Computed values

Task: estimate the PBE result for MgMn2Cu13Sn11 in C2.
Answer: net magnetization 0.20 Bohr magnetons per atom

Task: estimate the LDA result for FeCoNi in P3m1 (+1.5% biaxial strain in the (0001) plane, other dimensions held).
Answer: net magnetization 1.59 Bohr magnetons per atom
In the lab, unstrained Fe0.333Co0.333Ni0.333 (alloy, Fm-3m) shows a saturation moment per atom of 1.702 μB (5 K, SQUID magnetometry).

Task: estimate the rSCAN result for RhCo in R-3m.
Answer: net magnetization 1.37 Bohr magnetons per atom

Q: What does PBE give for HfCo3B4 in P63/m?
A: The net magnetization is 0.00 Bohr magnetons per atom.

Task: estimate the PBE+D3(BJ) result for TaVS2Se2 in P3m1.
Answer: net magnetization 0.15 Bohr magnetons per atom

Q: What does PBE+U give for Be6GdAu3Al in R-3c?
A: The net magnetization is 0.66 Bohr magnetons per atom.

Q: What does PW91 give for body-centered cubic nickel?
A: The net magnetization is 0.51 Bohr magnetons per atom.
In the lab, Ni (bcc, Im-3m) shows a saturation moment per atom of 0.52 μB (film, grown on GaAs(100), thickness up to 3.5 nm).

Q: What does PBEsol+U give for FeAlO3 in R32 (at 6 GPa)?
A: The net magnetization is 0.00 Bohr magnetons per atom.
When FeAlO3 (orthorhombic, Pna21) at ambient pressure is measured, the saturation moment per atom is 0.08 μB (powder, approximate, spontaneous magnetization per Fe).

Task: estimate the PBE result for L10 NiFe (+3% biaxial strain in the (100) plane).
Answer: net magnetization 1.60 Bohr magnetons per atom
In the lab, unstrained Fe0.5Ni0.5 (alloy, Fm-3m) shows a saturation moment per atom of 1.56 μB (single crystal, 300 K, disordered, volume magnetization).

Q: What does PBEsol give for Co3Cu in P-3m1 (+0.75% biaxial strain in the (11-20) plane)?
A: The net magnetization is 1.16 Bohr magnetons per atom.

Q: What does r2SCAN give for TaMnMoP3 in R3 (on the lattice of TaWMoP3)?
A: The net magnetization is 0.48 Bohr magnetons per atom.

Task: estimate the PBE result for NiMn in R-3m (remark: doubtful).
Answer: net magnetization 0.36 Bohr magnetons per atom

Task: estimate the PBEsol result for Pb2FeNbO6 in P4/mmm (+0.8% biaxial strain in the (001) plane).
Answer: net magnetization 0.34 Bohr magnetons per atom

Q: What does PBE+U give for rhodochrosite (manganese carbonate) (remark: not the ground state)?
A: The net magnetization is 1.00 Bohr magnetons per atom.

Task: estimate the PBE result for MgNiGe in Pnma.
Answer: net magnetization 0.00 Bohr magnetons per atom

Task: estimate the TPSS result for FePtNi6 in Pmm2 (-1.5% biaxial strain in the (001) plane, other dimensions held).
Answer: net magnetization 0.88 Bohr magnetons per atom

Q: What does WC+U give for YCrO3 (yttrium chromite) in R-3c (-1.5% biaxial strain in the (0001) plane)?
A: The net magnetization is 0.00 Bohr magnetons per atom.

Q: What does LDA give for EuPb3 in Pm-3m (remark: not the ground state)?
A: The net magnetization is 1.74 Bohr magnetons per atom.

Task: estimate the PBE result for Ba2LaRuO6 in R-3 (at 10 GPa).
Answer: net magnetization 0.30 Bohr magnetons per atom

Q: What does PBE give for FeCoNi2 in Pmma (+0.8% biaxial strain in the (001) plane)?
A: The net magnetization is 1.37 Bohr magnetons per atom.

Q: What does PBEsol give for BaFeO3 in Pm-3m (spins alternating (111) planes)?
A: The net magnetization is 0.00 Bohr magnetons per atom.
Measurements on BaFeO3 (cubic perovskite, Pm-3m) find a saturation moment per atom of 0.7 μB (powder, in a saturating field, magnetisation).

Q: What does PBE+U give for Mg2NiF6 in P42/mnm?
A: The net magnetization is 0.22 Bohr magnetons per atom.

Q: What does PBEsol give for Co3C (tricobalt carbide) in Pnma?
A: The net magnetization is 0.70 Bohr magnetons per atom.

Task: estimate the rev-vdW-DF2 result for Mn2Ge2Se3Te in Pm.
Answer: net magnetization 1.20 Bohr magnetons per atom